Calculated properties

TM predicts that Ti3WRu3Co in P4mm (remark: doubtful: it includes the strain energy of another functional's geometry) has a formation enthalpy of -0.46 eV atom⁻¹.
HSE06 hybrid DFT predicts that Co2Pd2Cu3 in Imm2 (+1% uniaxial strain parallel to [100]) has a calculated E_g of 0.00 eV.
HSE06@PBE predicts that a two-dimensional crystal of SnZnSe2 (remark: doubtful) has an electron affinity (EA) of 3.84 eV.
optB86b-vdW gives TiCr2S6 in C2/m a net spin moment of 0.48 μB per atom.
PET-MAD-S 1.6 (machine-learned potential) gives Rh3Pt4 in Immm (+2.4% uniaxial strain along [001]) a cell volume per atom of 14.8 Å³ per atom.
In the lab, SrTiO3 (I4/mcm) at ambient pressure shows a volume of 11.84 Å³/atom (diffraction). HSE06 hybrid DFT predicts that antiferrodistortive strontium titanium oxide (at 3 GPa) has a cell volume per atom of 11.7 Å³ per atom.
r2SCAN meta-GGA predicts that K2HgSiTe4 in I-42m (+1.5% uniaxial strain parallel to [001]) has an effective mass of electrons of 0.36 m_0.
PBE0 predicts that Mg3S2Te in P-3m1 (uniaxially strained by -3% along [11-20], zero transverse strain) has a calculated minimum direct energy gap of 2.358 eV.
MACE-MPA-0 (machine-learned potential) predicts that Fe4Co2PdNi in P4mm (remark: doubtful: it relaxed to a cell whose proportions differ from the given one's by over 8%) has a single-crystal elastic constant C44 of 114.1 GPa, a VRH Poisson's ratio of 0.350, a longitudinal wave velocity of the polycrystalline aggregate of 5.458 km s⁻¹, a speed of sound (shear waves, polycrystal) of 2.625 km s⁻¹ and a Debye temperature derived from elastic moduli of 380.4 K.
DFT (PBEsol) gives Li2RhGa in F-43m (+1.2% biaxial strain in the (001) plane) (remark: without LO-TO splitting) an ω_max(Γ) of 439 cm⁻¹.
rSCAN gives tetragonal double perovskite Cs2AgAuCl6 (uniaxially strained by +2.4% along [001], zero transverse strain) an effective mass of electrons of 0.35 m_0.
HSE06+D3(BJ) gives C2H6Cd in P2_1/c (same cell size and shape as C2H6Zn) a calculated minimum direct energy gap of 4.679 eV.